Calculated properties

Within DFT (PBEsol), rutile TiO2 (space group P42/mnm) is found to have an average volume per atom of 10.4 Å^3/atom. In the lab, it shows a volume of 10.39 Å³/atom (diffraction). Within r2SCAN meta-GGA, tetragonal Al2BiLaO6 (space group I-42m, No. 121) is found to have a unit cell dimension a of 5.325 Å, a unit-cell parameter c of 7.615 Å, a crystallographic density D_x of 7.656 g/cm^3 and a mean nearest-neighbour (NN) spacing of 2.021 Å. rhombohedral VCrO3 (space group R3c, No. 161) was studied in DFT (PBEsol), where its average volume per atom equals 9.3 Å^3/atom. Within r2SCAN meta-GGA, trigonal ordered Ga0.5Al0.5N (space group P3m1, No. 156) (-1% biaxial strain parallel to (0001)) is found to have an E_strained − E_unstrained of 3.374 meV atom⁻¹ and a half-trace of the in-plane stress tensor (compression negative) of -4.881 GPa.